Crystal	Space group	Case	Functional	Result	experimental value
Sr2Br2ClI	P3m1, #156	-	r²SCAN	hole mass (harmonic mean over directions) 2.672 m_e	-
ordered GeS0.5Se0.5	Cm, #8	(010) surface, 7.7 Å film	RPBE	ionization energy 4.8 eV	GeS0.5Se0.5 (alloy, Pnma): ionisation energy 5.6 eV (XPS)